DFT results

Compound  Space group  Case  Theory  Remark  Result  measured
PbCdSe₂  R3m  point defect P_Se (3-fold site), 1/14 substitution  hybrid DFT (HSE06)  doubtful: it includes the strain energy of another functional's geometry  substitution energy 2.49 eV  -
Cs2PdI2Cl4  I4/mmm  K substituting for Cs, 1 in 8  DSH  -  theoretical widest gap near the Fermi level 1.828 eV; theoretical gap between filled and empty levels 1.828 eV  -
Cs2AgAuCl5F  Fmm2  -  OFR2  -  hole mass (harmonic mean over directions) 0.699 m_e  -
Cs2V5O13  I4mm  neutral Ne interstitial, 40-atom cell  DFT (PBEsol)  doubtful: the moment doesn't fit the electron count, so bands are partly filled on this k-mesh  net spin moment of the cell 1.556 μB; largest spin moment on one atom 0.355 μB  -
PtV₂Te₆  C2/m  free-standing 2D crystal, thickness 1 layer  HSE06+D3(BJ)  -  theoretical band gap 0.00 eV  -
IrB  P-6m2  (11-20) surface, 7.5 Å film  optB86b-vdW  doubtful: it includes the strain energy of another functional's geometry  surface energy 2.65 J/m²  -
In₇P₂As₂Sb₃  I-4m2  point defect Asᵢ×, relative to the pure elements, supercell of 28 atoms  DFT (PBEsol)  -  formation energy 1.99 eV  -
AlB2-type CrB2  P6/mmm  -  DFT (LDA)  -  density of states within about 0.4 eV of the Fermi level 0.836 states/eV per atom; spin polarisation near the Fermi level 17.01 %; largest spin moment on one atom 0.224 μB  ordered moment = 0.5 μB (hexagonal C32 (AlB2-type), single crystal, for Cr, neutron scattering)
Ba₂CdBi₂  Cmc2₁  (100) face, film thickness 7.5 Å  r2SCAN+rVV10  -  ionization potential 3.63 eV  -
Ta₂VW₃  P4/mmm  (110) face, film thickness 8.9 Å  mBEEF  -  work function 4.80 eV  -
MgAu7Al2  Fmmm  Li substituting for Au (11-fold site), 1 in 21  hybrid DFT (HSE06)  -  density of states within about 0.4 eV of the Fermi level 0.251 states/eV per atom  -
RbK₄F₅  C2/m  -  DFT (r2SCAN)  doubtful  hole mass (harmonic mean over directions) 2.929 m_e  -